Computed values

trigonal MnAs₂Se₂ (P3̄m1, #164) | vdW-DF-cx | mean atomic volume 21.1 A^3/atom
tetragonal ScRhPtSn (I4̄m2, #119) | DFT-r2SCAN | mean atomic volume 16.9 A^3/atom
trigonal KMoOsO₆ (P3̄1m, #162) | DFT-PBEsol (remark: doubtful) | mean atomic volume 15.4 A^3/atom
monoclinic mercury(II) cyanamide (HgCN₂) (P2₁/c, #14), -0.5% (001) biaxial strain | rev-vdW-DF2 | mean atomic volume 15.4 A^3/atom; vs expt.: unstrained HgCN2 (P21/c): volume 15.25 Å³/atom (diffraction)